First-principles data

holmium magnesium telluride (Ho2MgTe4) (No. 227) | r2SCAN | E_form -1.49 eV/atom
HoTaO4 (P2/c) | HSE06 | E_form -3.41 eV/atom
vanadium molybdenum oxide (VMo3O6) (No. 146) | r2SCAN+U | E_form -2.06 eV/atom
geikielite (TiMgO3) (No. 148) | optB86b-vdW | E_form -3.16 eV/atom; vs measured: formation enthalpy = -1570 kJ/mol (298 K, Kubaschewski's thermochemical tables)
Fe15Pt40Bi (P1) | r2SCAN | E_form -0.21 eV/atom
barium silver tin telluride (Ba15AgSn8Te24) (No. 1) | HSEsol | E_form -1.30 eV/atom
alpha-ZnP2 | r2SCAN | E_form -0.33 eV/atom; vs measured: formation enthalpy = -101.7 kJ/mol (tetragonal, 298 K)
silver mercury aluminum telluride (AgHg2AlTe4) (No. 121) | r2SCAN+rVV10 | E_form -0.28 eV/atom
PbFCl-type SrClF | r2SCAN+rVV10 | E_form -3.68 eV/atom
TiAg16Ge7O24 (No. 1) | HSE06 | E_form -0.97 eV/atom
ruthenium germanide (Ru2Ge3) (No. 60) | LDA | E_form -0.39 eV/atom
protactinium vanadium sulfide (Pa2VS6) (No. 14) | r2SCAN+rVV10 | E_form -1.72 eV/atom